First-principles data

At the HSE06, corrected for spin-orbit coupling level, paraelectric antimony sulfide iodide shows an energy of formation of -0.3 eV per atom. When SbSI (phase not stated) is measured, the formation enthalpy is -25.4 kcal/mol (vapour pressure measurement).

At the HSEsol level, tetragonal trinickel phosphide shows an energy of formation of -0.5 eV per atom. In the lab, Ni3P (I-4) shows a formation enthalpy of -220 kJ/mol, or -0.57 eV/atom.

At the PBE0 level, tetragonal Mn7SiO12 (space group No. 142) shows an energy of formation of -2.1 eV per atom. Experiment gives it a formation enthalpy of -4260 kJ/mol (braunite, 298.15 K).

At the RPA level, antifluorite beryllium carbide (geometry optimized with r2SCAN) shows an energy of formation of -0.4 eV per atom. When it is measured, the formation enthalpy is -117.2 kJ/mol, or -0.4049 eV/atom (298 K).

According to B3LYP, bismuthinite (bismuth(III) sulfide) has an energy of formation of -0.3 eV per atom. As measured, it has a formation enthalpy of -143.1 kJ/mol (orthorhombic, 298 K).

According to DFT (PBEsol), monoclinic Ba6BiB3S12 (space group No. 14) has an energy of formation of -1.5 eV per atom.

According to DFT (r2SCAN), chalcopyrite cadmium tin arsenide has an energy of formation of -0.2 eV per atom. Measurements on it find a formation enthalpy of -60.7 kJ/mol.

At the revPBE+D3 level, orthorhombic lanthanum scandate (space group No. 62) shows an energy of formation of -3.5 eV per atom.

According to DFT (PBE), cubic TiCoSn (space group No. 216) has an energy of formation of -0.3 eV per atom.

At the RPBE level, CsCl-type thallium(I) iodide shows an energy of formation of -0.7 eV per atom. Measurements on TlI (Cmcm) find a formation enthalpy of -29.7 kcal/mol, or -0.644 eV/atom (298 K).

According to r2SCAN0, orthorhombic rubidium tetrachlorocuprate (Rb2CuCl4) (space group No. 64) has an energy of formation of -1.7 eV per atom.

According to MS2, LuRh2 Laves phase has an energy of formation of -0.7 eV per atom.

At the BEEF-vdW level, tetragonal lead(II,IV) oxide (Pb3O4) (space group No. 135) shows an energy of formation of -1.1 eV per atom. As measured, it has a formation enthalpy of -723 kJ/mol (tetragonal).

At the r2SCAN+D3 level, tetragonal Rh2TiSn (space group No. 139) shows an energy of formation of -0.8 eV per atom.

At the r2SCAN+rVV10 level, Cr2O3 (space group R-3c) shows an energy of formation of -2.5 eV per atom. In experiments on it, the formation enthalpy is -1139.7 kJ/mol (298 K).

According to vdW-DF3-opt2, hexagonal CeNi2Al3 (space group No. 191) has an energy of formation of -0.6 eV per atom.

At the vdW-DF-cx level, SrMgSnSe4 (space group Fdd2) shows an energy of formation of -1.1 eV per atom.

According to rVV10, Ni4B3 (space group Pnma) has an energy of formation of -0.2 eV per atom. In the lab, it shows a formation enthalpy of -179.1 kJ/mol (orthorhombic, 298 K).

At the revPBE+D3 level, K2Mg(CO3)2 (space group R-3m) shows an energy of formation of -1.9 eV per atom.

At the optB86b-vdW level, Be3Al2Si6O18 beryl shows an energy of formation of -3.0 eV per atom. Experiment gives Be3Al2Si6O18 (P6/mcc) a formation enthalpy of -9007 kJ/mol, or -3.2188 eV/atom (beryl, 298 K).

At the DFT (r2SCAN) level, α-VIr shows an energy of formation of -0.6 eV per atom.

At the BLYP level, orthorhombic strontium metatantalate (SrTa2O6) (space group No. 62) shows an energy of formation of -3.2 eV per atom.

At the BEEF-vdW, with its ensemble's spread level, corundum-type titanium sesquioxide shows an energy of formation of -2.9 eV per atom. Measurements on Ti2O3 (R-3c) find a formation enthalpy of -1521 kJ/mol (298 K, Kubaschewski thermochemical tables).

According to B3LYP, orthorhombic diindium tritelluride (In2Te3) (space group No. 44) has an energy of formation of -0.5 eV per atom. Experiment gives In2Te3 (F-43m) a formation enthalpy of -47 kcal/mol (298 K).